DFT results

Calculations on tetragonal europium zinc selenide Eu2ZnSe3 (space group I4/mmm, no. 139) with DFT (PBE) yield a total magnetic moment per atom of 2.3 μ_B/atom.
With DFT-LDA, we obtain for hexagonal Nb3Co3Ge2Si (space group P-62m, no. 189) (-1% biaxial strain in the (10-10) plane) a total magnetic moment per atom of 0.0 μ_B/atom.
Calculations on orthorhombic PdNi3 intermetallic (space group Cmmm, no. 65) with r2SCAN meta-GGA yield a total magnetic moment per atom of 0.7 μ_B/atom. Measurements on Ni0.75Pd0.25 (alloy, Fm-3m) find a saturation moment per atom of 0.59 μB.
Calculations on FeNiSSe (space group Pmm2) (-1% biaxial strain in the (001) plane) with DFT-LDA yield a total magnetic moment per atom of 0.0 μ_B/atom.
With PBE+D3(BJ), we obtain for Mo3ReS4Se4 (space group P-6m2) (-1% biaxial strain in the (0001) plane) a total magnetic moment per atom of 0.0 μ_B/atom.
Calculations on monoclinic Fe7Co6Ni intermetallic (space group P2/m, no. 10) with DFT (PBE) yield a total magnetic moment per atom of 2.2 μ_B/atom.
Calculations on HgMn5O8 (space group F-43m) with r2SCAN meta-GGA yield a total magnetic moment per atom of 1.5 μ_B/atom.
With DFT (PBEsol), we obtain for tetragonal iron cobalt nitride Fe2Co2N (space group P4/mmm, no. 123) a total magnetic moment per atom of 1.6 μ_B/atom.
Calculations on ferrite (Fe) with DFT (PBE) yield a total magnetic moment per atom of 2.2 μ_B/atom. In experiments on Fe (Im-3m), the saturation moment per atom is 2.18 μB (derived from measured magnetisation and density).
Calculations on monoclinic aluminum ruthenium iron oxide Al2RuFeO6 (space group C2/m, no. 12) with DFT (PBEsol) yield a total magnetic moment per atom of 0.3 μ_B/atom.
Calculations on tetragonal rubidium yttrium chromium oxide RbYCr2O6 (space group P4/mmm, no. 123) (spins alternating (110) planes) with HSE06 hybrid DFT yield a total magnetic moment per atom of 0.0 μ_B/atom.
Calculations on MnPtNi6 (space group P4/mmm) with DFT (PBEsol) yield a total magnetic moment per atom of 0.9 μ_B/atom.
With BLYP, we obtain for orthorhombic titanium chromium germanide TiCr2Ge6 (space group C222, no. 21) (-4.5% biaxial strain in the (001) plane) a total magnetic moment per atom of 0.2 μ_B/atom.
With PW91, we obtain for tetragonal lead ruthenium niobium oxide Pb2RuNbO6 (space group P4/mmm, no. 123) a total magnetic moment per atom of 0.1 μ_B/atom.
With DFT (PBEsol), we obtain for trigonal FeNi5 intermetallic (space group P-3m1, no. 164) (at 8 GPa) a total magnetic moment per atom of 1.0 μ_B/atom.
Calculations on perovskite SrVO3 (-1.5% biaxial strain in the (110) plane) with PW91 (remark: doubtful) yield a total magnetic moment per atom of 0.1 μ_B/atom.
Calculations on BiMn2InO6 (space group R3) with RPBE yield a total magnetic moment per atom of 0.8 μ_B/atom.
Calculations on cubic silver vanadium oxide Ag3VO3 (space group I-43m, no. 217) with r2SCAN meta-GGA yield a total magnetic moment per atom of 0.0 μ_B/atom.
With DFT (PBE), we obtain for trigonal cobalt zinc oxide CoZnO2 (space group P3m1, no. 156) (spins ferromagnetic) a total magnetic moment per atom of 0.8 μ_B/atom.
Calculations on NiBr2 (space group R-3m) with vdW-DF-C09 yield a total magnetic moment per atom of 0.7 μ_B/atom.
Calculations on cubic MoCo3 intermetallic (space group Pm-3m, no. 221) with DFT (PBE) yield a total magnetic moment per atom of 0.2 μ_B/atom.
With rev-vdW-DF2, we obtain for tetragonal CaFeCO2 (space group P4/mmm, no. 123) (on the lattice of SrFeCO2) a total magnetic moment per atom of 0.3 μ_B/atom.
Calculations on rhombohedral PtCoCu2 intermetallic (space group R3m, no. 160) with LAK yield a total magnetic moment per atom of 0.5 μ_B/atom.
With PBE+U, we obtain for tetragonal rhenium manganese oxide Re2MnO6 (space group P42/mnm, no. 136) a total magnetic moment per atom of 0.5 μ_B/atom.
With DFT (PBEsol), we obtain for Dy2IrNi (space group Fm-3m) (+1.5% uniaxial strain along [001]) a total magnetic moment per atom of 2.4 μ_B/atom.
With DFT-LDA, we obtain for rhombohedral manganese nickel mercury germanide Mn2Ni4HgGe (space group R-3m, no. 166) a total magnetic moment per atom of 1.0 μ_B/atom.
Calculations on monoclinic copper chromium oxide CuCrO2 (space group C2/m, no. 12) with AM05 yield a total magnetic moment per atom of 0.0 μ_B/atom.
With DFT (PBEsol), we obtain for tetragonal Fe4PtNi3 intermetallic (space group P4/mmm, no. 123) a total magnetic moment per atom of 1.6 μ_B/atom.
With DFT (PBE), we obtain for tetragonal lanthanum copper vanadium oxide La2CuVO6 (space group P4/mmm, no. 123) a total magnetic moment per atom of 0.1 μ_B/atom.
Calculations on tetragonal barium iron tantalum oxide Ba2FeTaO6 (space group P4/mmm, no. 123) with vdW-DF-cx (remark: not the ground state) yield a total magnetic moment per atom of 0.4 μ_B/atom.
Calculations on tetragonal ZrFeAuIn intermetallic (space group P4mm, no. 99) with DFT (PBE) yield a total magnetic moment per atom of 0.3 μ_B/atom.
Calculations on Na2NiTiO4 (space group P2/m) (+1.5% biaxial strain in the (100) plane, other dimensions held) with RPBE+U yield a total magnetic moment per atom of 0.2 μ_B/atom.